DFT results

WMoSeTe3 (space group #6); r²SCAN+D3(BJ); DOS within ~0.4 eV of E_F: 0.254 states/eV per atom
(100) ScNi2Al2 surface (space group #129), thickness t = 5.7 Å; HSE12s; DOS within ~0.2 eV of E_F: 0.534 states/eV per atom
(100) Cs2CuMnCl6 surface (space group #139), thickness t = 3.6 Å; PBEsol+SOC; net magnetization: 0.4 μ_B/atom
(11-20) Ru2PtAg surface (space group #160), thickness t = 4.1 Å; r²SCAN+SOC; DOS within ~0.2 eV of E_F: 1.243 states/eV per atom
(010) Y3Sc2InN6 surface (space group #65), thickness t = 21.3 Å; r²SCAN+D3(BJ)-ATM; calculated band gap E_g: 0.7 eV
InB4PSb4 (space group #82), neutral antimony vacancy, 30 atoms per supercell, pure elements as reference; DFT (LDA) (remark: doubtful: it includes the strain energy of another functional's geometry); E_f: 2.1 eV
delafossite CuGaO2; SevenNet-0 (machine-learned potential); volume per atom: 11 Å^3/atom; vs measured: volume 11.32 Å³/atom (diffraction)
SrGaSi (space group I41md), neutral Ga vacancy, 30-atom cell, from the pure elements; AM05 (remark: doubtful: it includes the strain energy of another functional's geometry); E_f: 1.2 eV
(101) Sc2Cu2Bi surface (space group #127), thickness t = 10.0 Å; vdW-DF3-opt2; DOS within ~0.2 eV of E_F: 0.700 states/eV per atom
B2 VRu (space group Pm-3m), (110) surface, 10.5 Å film; HSE12s; DOS within ~0.2 eV of E_F: 0.825 states/eV per atom
Sr2AgAuO4 (space group #12); DFT (r2SCAN); unit-cell edge length a: 7.262 Å; b: 9.528 Å; unit cell dimension c: 3.612 Å
(001) MnFe2 surface (space group #69), thickness t = 17.9 Å; DFT (LDA); work function φ: 4.9 eV
(100) GaAlSb2 surface (space group #31), thickness t = 4.3 Å; DFT (PBEsol); electron affinity (EA): 3.9 eV
TaNb2AlB8 (space group P6/mmm), Ti substituting for Ta, 1 in 4; DFT (r2SCAN); unit-cell edge length a: 3.050 Å; unit cell dimension c: 13.44 Å; average of the 12 shortest interatomic distances from the doping site: 2.399 Å; change in average atomic volume: -0.446 %
Ac4SiGeI4 (space group #10); rev-vdW-DF2 (remark: doubtful); electron band mass: 0.32 mₑ
IrPd2Sn4, thin (10-11)-oriented layer, ca. 11 Å thick, in the ordered crystal's own setting, outermost Sn sites occupied by Ge; v2-sregTM; DOS within ~0.2 eV of E_F: 0.400 states/eV per atom
PtPdTe3S (space group #156), two-dimensional structure, 2 ML; HISS+SOC (remark: doubtful); work function φ: 4.5 eV
(110) NaNiO2 surface (space group #14), thickness t = 11.7 Å; DFT (PBEsol); net magnetization: 0.2 μ_B/atom
(001) ZrInSn surface (space group #63), thickness t = 6.2 Å; DFT (r2SCAN); work function φ: 4.0 eV
Be2H3BO5 (space group #1), neutral hydrogen vacancy (site 1 of 3), 33-atom supercell; PBE0-1/3 (remark: doubtful: the result may have an error that comes from the set-up or the analysis); largest single-site spin moment (m_max): 0.337 μ_B
(11-20) Ti3InS6 surface (space group #148), thickness t = 5.8 Å; hybrid DFT (HSE06); ionization potential (IP): 4.8 eV
In6GaN7 (space group #148), neutral indium vacancy, 28 atoms per supercell, pure elements as reference; SevenNet-0 (machine-learned potential); E_f: 0.5 eV
Ca3CoIn3Sn2 (space group #189), neutral calcium vacancy, 27 atoms per supercell, pure elements as reference; DFT (LDA) (remark: doubtful: it includes the strain energy of another functional's geometry); E_f: 2.1 eV
(100) In3Al2AsSb4 surface (space group #5), thickness t = 19.8 Å; HISS; calculated band gap E_g: 1.4 eV
FeF2, thin (001)-oriented layer, about 10 Å thick, with hydrogen in place of the outermost fluorine; hybrid DFT (HSE06) (remark: doubtful); calculated band gap E_g: 2.2 eV
Ti3Ru (space group Immm), (010) surface, 13.3 Å film; r²SCAN+SOC; work function φ: 4.5 eV
ZrNi2Si2 (space group #139), hafnium at the zirconium position, on 1 of 5 sublattice sites; vdW-DF; DOS within ~0.4 eV of E_F: 0.602 states/eV per atom
Pt2Ni2GeTi (space group #99); DFT (r2SCAN); volume per atom: 14 Å^3/atom
(010) FeSeS surface (space group #14), thickness t = 13.8 Å; TASK; ionization potential (IP): 4.7 eV
Hf6In2N (space group P-3m1), (0001) surface, 20.4 Å film; DFT (LDA); calculated band gap E_g: 0.0 eV
Sn2Ge2Si3 (space group #1), arsenic at the silicon position (site 5 of 6), on 1 of 12 sublattice sites; DFT (PBEsol) (remark: doubtful); substitution energy: 0.2 eV
Zn8S7Se (space group #115), cadmium at the zinc position (site 2 of 4), doped with 6.25% cadmium; hybrid DFT (HSE06); unit-cell edge length a: 3.881 Å; unit cell dimension c: 21.94 Å; average of the 4 shortest interatomic distances from the doping site: 2.513 Å; change in average atomic volume: 1.564 %